Calculated properties

| Formula | Space group | System | experiment | Functional | Volume per atom [Å³ per atom] |
|---|---|---|---|---|---|
| Ba3Ti2O7 | Fmm2 | -2.25% uniaxial strain along [010] | - | SevenNet-0 (machine-learned potential) | 15.0 |
| monoclinic lithium fluorosulfate | C2/m | ε_biax = -0.75% in the (001) plane | unstrained LiSO3F (C2/m): volume = 13.50 Å³/atom (diffraction) | rVV10 | 12.5 |
| orthorhombic GeSiO₄ | Cmmm | - | - | rMS-RPBEl | 8.7 |
| Hf3Te2SeH3I3 | Cm | - | - | HSE06+D3 | 21.9 |